Calculated properties

PET-OMat-S+D3(BJ) (machine-learned potential) predicts that Ga4Te3S (P3m1) (-1% biaxial strain in the (0001) plane) has an energy relative to the unstrained cell of 1.627 meV/atom and a mean in-plane stress, positive in tension of -0.954 GPa.
LAK gives Pb2SSe (#123) ([001] axis strained uniaxially by -1%) an energy relative to the unstrained cell of 1.084 meV/atom and a uniaxial stress, positive in tension of -1.165 GPa.
DFT (PBEsol) predicts that Nb2CAs MAX phase (P63/mmc) (+0.75% biaxial strain in the (0001) plane) has a density of states within about 0.2 eV of the Fermi level of 0.347 states/eV per atom, an energy relative to the unstrained cell of 1.316 meV/atom and a mean in-plane stress, positive in tension of 2.371 GPa.
PET-OMat-S (machine-learned potential) gives GeHf3O8 (#5) a volume of 27.9 Å³ per atom.
As measured, In2Si2O7 (C2/m) has a = 6.626, b = 8.604, c = 4.707 Å (single crystal, 300 K, single-crystal X-ray diffraction, on the paper's own axes). As measured, unstrained In2Si2O7 (C2/m) has a density of 5112 kg/m³. DFT (PBEsol) predicts that In2Si2O7 (C2/m) (+1% biaxial strain in the (001) plane) has a lattice constant a of 6.700 Å, a lattice constant b of 8.745 Å, a lattice constant c of 4.687 Å, a density of 4.938 g/cm³, a mean distance to the nearest neighbour of 1.727 Å and a shortest distance from Si to its first shell of neighbours of 1.623 Å.
In experiments on InP (cubic, F-43m), the bulk modulus is 71 GPa. CHGNet 0.3.0 (machine-learned potential) predicts that wurtzite InP has a bulk modulus of 40 GPa.
PET-OMat-S (machine-learned potential) predicts that Na3CuO2 (#72) (-0.8% biaxial strain parallel to (001)) has an energy relative to the unstrained cell of 0.647 meV/atom and a mean in-plane stress, positive in tension of -0.934 GPa.
DFT (PBEsol) predicts that NiAl3 (#187) has a density of states within about 0.2 eV of the Fermi level of 0.406 states/eV per atom.
rev-vdW-DF2 gives TiSTe (#156) a density of 5.071 g/cm³, a mean distance to the nearest neighbour of 2.601 Å, a lattice constant a of 3.527 Å, a lattice constant c of 12.61 Å and a mean distance from the Ti site to its 6 nearest neighbours of 2.602 Å.
r2SCAN+D3(BJ) predicts that AlBAs2 (#187) (remark: doubtful: it relaxed to a cell whose proportions differ from the given one's by over 8%) has a volume of 23.0 Å³ per atom.
r2SCAN+rVV10 gives SnSi3 (#160) (with the lattice vectors of GeSi3) a calculated band gap of 0.00 eV.
PBE+D3(BJ) gives Al2SeS (P-6m2) (+0.8% biaxial strain in the (0001) plane) (remark: without LO-TO splitting) a highest zone-center phonon of 478 cm⁻¹.
Measurements on unstrained LaTiO3 (phase not stated) find a saturation moment per atom of 0.0014 μB (4.2 K, weak ferromagnet). WC gives LaTiO3 (P3m1) (on the lattice of LaLuO3) a magnetic moment of 0.20 μB per atom.
DFT (PBE) gives NaYbSe2 (R-3m) a static dielectric constant of 14.6.
As measured, GaAs (phase not stated) has a bulk modulus of 75.5 GPa (298 K, cubic, from single-crystal elastic constants). GFN1-xTB (tight binding) predicts that wurtzite GaAs (#186) has a bulk modulus of 55 GPa.
DFT (PBE) gives Na4TaO4 (I4/m) a volume of 15.7 Å³ per atom.
MS2 gives CaC6 (#221) a volume of 8.9 Å³ per atom.
r2SCAN meta-GGA predicts that W3MoGeSi7 (#8) (-1.2% biaxial strain parallel to (001)) has a volume of 13.4 Å³ per atom.
DFT (PBE) predicts that NaAuTe (#194) ([0001] axis strained uniaxially by +1%) has an energy relative to the unstrained cell of 0.125 meV/atom and a uniaxial stress, positive in tension of 0.234 GPa.
DFT-LDA predicts that CaFCl (#129) has a shear modulus (Hill average) of 35.87 GPa, a Young's modulus (Hill average) of 92.10 GPa, an elastic constant C11 of 123.6 GPa, an elastic constant C12 of 43.32 GPa and an elastic constant C13 of 54.89 GPa.
In the lab, SiO2 (P41212) shows a shear modulus of 39.1 GPa (α-cristobalite, 298 K, isotropic average), a Young's modulus of 65.2 GPa (single crystal, Brillouin scattering), a C11 of 59.4 GPa (Brillouin scattering), a C12 of 3.8 GPa (single crystal, Brillouin scattering) and a C13 of -4.4 GPa (single crystal, Brillouin scattering). DFT-LDA gives alpha-cristobalite SiO2 a shear modulus (Hill average) of 39.40 GPa, a Young's modulus (Hill average) of 74.63 GPa, an elastic constant C11 of 72.28 GPa, an elastic constant C12 of 4.91 GPa and an elastic constant C13 of 0.64 GPa.
As measured, unstrained WSe2 (P63/mmc) has a volume of 20.26 Å³/atom (diffraction). GFN1-xTB (tight binding) predicts that 2H-WSe2 (-3% biaxial strain parallel to (0001)) has a volume of 17.9 Å³ per atom.
rev-vdW-DF2 gives ZrWMo2Se2Te6 (#6) (2 GPa) a longest distance from W to its first shell of neighbours of 2.795 Å and a change in volume of -4.681 %.
DFT-LDA predicts that MgSb (#61) has a calculated band gap of 0.80 eV.